Computed values

Formula  Space group  Case  Functional  Remark  Result  observed
monoclinic Ga3SbCl6  P21  -  r²SCAN+rVV10  -  mass per unit volume 3.06 g cm⁻³; E_compound − E_competing phases 49 meV atom⁻¹; E_coh 3.06 eV per atom  -
orthorhombic NiPSe  Pbcn  -  DFT (r2SCAN)  -  magnetization M 0.00 Bohr magnetons per atom  -
cubic MoTe  P213  -  r²SCANh  -  formation energy from the elements 0.33 eV per atom  -
cubic Lu2CaO4  Fd-3m  (100)-oriented surface  DFT (r2SCAN)  -  γ_surf 1.16 J m⁻²  -
orthorhombic AlZnAsS  Pca21  -  hybrid DFT (HSE06)  -  calculated bandgap 2.99 eV  -
orthorhombic Re2O7  Cmc21  -  DFT (r2SCAN)  -  magnetization M 0.00 Bohr magnetons per atom  -
orthorhombic AlCaCsTe3  Cmcm  (152)-oriented surface  r²SCAN+rVV10  -  γ_surf 0.40 J m⁻²  -
orthorhombic GdLa3O4Cl4  Pmm2  -  DFT (r2SCAN)  -  atomic volume 19.1 Å³/atom  -
monoclinic Ta3InCdHgTl2O14  C2/m  -  r²SCAN+rVV10  -  mass per unit volume 9.39 g cm⁻³; E_compound − E_competing phases 20 meV atom⁻¹; E_coh 5.47 eV per atom  -
monoclinic La2BC  C2/m  (201)-oriented surface  DFT (r2SCAN)  -  γ_surf 0.68 J m⁻²  -
Y8PdIn7O24  P-1  -  r²SCANh  -  magnetization M 0.00 Bohr magnetons per atom  -
Ba2PdGeSi2  Pmm2  -  r²SCAN+rVV10  -  mass per unit volume 5.45 g cm⁻³; E_compound − E_competing phases 22 meV atom⁻¹; E_coh 4.44 eV per atom; electronic density of states at the Fermi level N(E_F) 0.41 per eV per atom  -
LiTaGa2  P4/mmm  (101) surface  DFT (PBEsol)  -  γ_surf 1.56 J m⁻²  -
ZnTiN2  Cc  (010) surface  r²SCAN+rVV10  -  VBM depth below vacuum 4.51 eV  -
triclinic Co5Ba8Ge7O28  P1  -  r²SCAN+U  the magnetic order is undecided  largest local moment 2.79 μ_B; net magnetization 0.04 T; E(lowest non-FM order) − E(FM) -27 meV per magnetic atom  -
Rb4NaTiWO3F9  Pm  (111) surface  DFT (r2SCAN)  -  γ_surf 0.27 J m⁻²  -
orthorhombic Ti2GeSi3  Amm2  (113)-oriented surface  DFT (r2SCAN)  on the second side of (113), next to Si and Ti  E_FS(H2 dissociation, adjacent fragments, r²SCAN) -0.32 eV  -
orthorhombic InLaN2  Pnma  (101)-oriented surface  DFT (r2SCAN)  -  γ_surf 1.14 J m⁻²  -
rhombohedral Al2Ca3As2Se2  R-3m  -  r²SCAN+rVV10  -  shear elastic modulus 41 GPa; tensile modulus 100 GPa  -
monoclinic Ir2KO4  P21/m  -  DFT (r2SCAN)  -  mass per unit volume 7.74 g cm⁻³; E_compound − E_competing phases 52 meV atom⁻¹; E_coh 4.81 eV per atom; electronic density of states at the Fermi level N(E_F) 0.57 per eV per atom  -
tetragonal Al8Cu4Y  I4/mmm  (310)-oriented surface  DFT (r2SCAN)  -  γ_surf 1.32 J m⁻²  -
cubic Ti3Bi4O12  I-43d  -  r²SCANh  -  atomic volume 16.5 Å³/atom  Ti3Bi4O12 (Fmmm): volume = 12.97 Å³/atom (diffraction)
Sc2B3C  P6/mmm  -  DFT (PBEsol)  -  shear elastic modulus 224 GPa; tensile modulus 500 GPa  -
trigonal Ru3Ba6O14  P3  -  DFT (r2SCAN)  -  largest local moment 1.55 μ_B; net magnetization 0.00 T; absolute value of the spin polarization at E_F 100 %; E(lowest non-FM order) − E(FM) -6 meV per magnetic atom  -